According to r2SCAN+rVV10, the lithium titanium telluride LiTi5Te10 (No. 2) has a K_0 of 31 GPa.

According to DFT-r2SCAN, Co8RhGe8Te7 (No. 1) has a calculated VBM–CBM gap of 0.1 eV.

At the DFT-r2SCAN level, FeVO4 (Cmcm) shows a shear modulus of elasticity of 56 GPa and an elastic modulus (E) of 141 GPa.

At the DFT-r2SCAN level, the zirconium tantalum nitride ZrTaN3 (No. 62) shows a crystal density of 9.72 g/cm^3, an energy above the convex hull of competing phases of 54 meV atom⁻¹ and a cohesive energy of 7.07 eV/atom.

At the DFT-PBEsol level, Sc4Sb3S (No. 65) shows an average surface energy γ_avg of the Wulff particle of 0.561 J/m^2, a Wulff area ratio A_{hkl}/A_total for the dominant form of 69 %, a Wulff shape flatness of 1.01, an elongation ratio of the Wulff shape of 1.11, a sphericity Ψ of the equilibrium particle shape of 0.81 and a formation energy at a particle size of 5 nm of -1.075 eV/atom.

According to r2SCAN+rVV10, the cesium beryllium fluoride Cs2BeF4 (No. 62) has a K_0 of 32 GPa.

In the lab, PbBiO2Cl (Cmcm) shows an optical gap of 2.45 eV (at an unstated temperature, by diffuse reflectance, on a powder). At the DFT-HSE06 level, PbBiO2Cl (Cmcm) shows a calculated VBM–CBM gap of 3.0 eV.

At the DFT-r2SCAN level, the (10-13) surface plane of C14 YMg2 shows a surface energy γ of 1.0 J/m^2.

At the DFT-r2SCAN level, the (1 1 -1) surface plane of lithium lanthanum oxide LiLaO2 (No. 14) shows a surface energy γ of 0.8 J/m^2.

According to DFT-r2SCAN, PbGeO3 (R-3) has an electron density-of-states effective mass of 0.95 m₀, a m*_DOS,h of 3.48 m₀, a minimum interband spacing to the next-higher band over near-edge electron states of 0.62 eV, a minimum directional electron effective mass of 0.52 m₀, a largest principal value of the conduction-band effective mass tensor of 0.68 m₀ and a splitting between the spin-up and spin-down conduction band minima of 0.00 eV.

According to r2SCAN+rVV10, the (001) surface of BaV2O6 (C222) (remark: may be polar) has a surface energy γ of 1.8 J/m^2.

At the G0W0@r2SCAN, with the vacuum from r2SCAN level, the (0 1 0) surface plane of magnesium zinc telluride Mg2ZnTe3 (No. 9) shows an IP (G0W0) of 6.91 eV and a depth of the G0W0 quasiparticle conduction band edge below the vacuum level of 3.44 eV.

According to DFT-HSE06, the magnesium cadmium zinc sulfide Mg2CdZn2S5 (No. 36) has a calculated lowest direct bandgap of 3.46 eV, a calculated SOC-corrected band gap of 3.44 eV, a crystal density of 3.40 g/cm^3 and an energy above the convex hull of competing phases of 12 meV atom⁻¹.

According to r2SCAN+rVV10, the niobium palladium selenide Nb2Pd3Se8 (No. 55) has a crystal density of 6.50 g/cm^3, an energy above the convex hull of competing phases of -37 meV atom⁻¹ and a cohesive energy of 4.45 eV/atom.

According to DFT-r2SCAN, LaGeSbO6 (No. 149) has an electron polaron level depth (E_CBM − ε_pol) of 1.94 eV and an electron self-trapping energy of 0.42 eV.

At the evGW0 from r2SCAN level, ZnGeO3 (No. 62) shows an evGW0 direct band gap of 4.75 eV.